Calculated properties

crystal	symmetry	case	functional	remark	result	observed
Ta$_{3}$Nb$_{3}$Pt$_{2}$	R32	-	r²SCAN	-	volume per atom 17.3 Å³ per atom	-
C16 Al$_{2}$Cu	-	point defect $\mathrm{Cd_{Cu}}$, dopant: Cd, 6.25%	M11-L	-	mean density of states in a window of roughly ±0.4 eV centred on E$_{F}$ 0.327 states/eV per atom	-
delafossite CuScO2	R-3m	-	r²SCAN	-	volume per atom 12.7 Å³ per atom	volume = 12.75 Å³/atom (diffraction)
Ru4RhPt3	P4mm	(110) surface, 3.8 Å film	r²SCAN	-	mean density of states in a window of roughly ±0.2 eV centred on E$_{F}$ 1.500 states/eV per atom	-
orthorhombic indium monosulfide	Pnnm	point defect $\mathrm{Sc_{In}}$, 1 in every 16 substituted	HSE	doubtful	theoretical widest gap in the density of states around E$_{F}$ 1.043 eV; theoretical energy gap between occupied and unoccupied states 1.043 eV	undoped InS (orthorhombic, Pnnm): band gap = 1.9 eV
Cs3KNa4Se2Te2	I4mm	-	DD-r2SCANH	-	theoretical E$_{g}$ 3.80 eV	-
Ba$_{2}$LaCo$_{2}$TaO$_{8}$	P4/mmm	-	GGA-PBEsol	-	mean density of states in a window of roughly ±0.4 eV centred on E$_{F}$ 0.431 states/eV per atom; spin polarization around the Fermi energy -74.72 %; maximum site-projected spin moment 2.040 Bohr magnetons	-
Nb2WSi3C6	P3m1	Ge substituting for C (site 1 of 6), 1 in 24	r2SCAN+SOC	-	mean density of states in a window of roughly ±0.4 eV centred on E$_{F}$ 0.258 states/eV per atom	-
NpIr$_{2}$Si$_{2}$	P4/nmm	-	PET-OMat-S (machine-learned potential)	not the ground state	E$_{form}$ -0.76 eV per atom	-
chromium oxide trifluoride	P4$_{1}$	vanadium dopant on a Cr site, 1 in every 8 substituted	r²SCAN	-	total spin magnetic moment of the cell 7 Bohr magnetons; maximum site-projected spin moment 0.928 Bohr magnetons	-
RuNi2Cu2Al5	P4/mmm	(110) surface, 6.3 Å film	HSE	-	work function 4.74 eV	-
MgHgSe2	I-42d	(110) surface, 8.5 Å film	HSE12	-	ionization potential (IP) 6.57 eV	-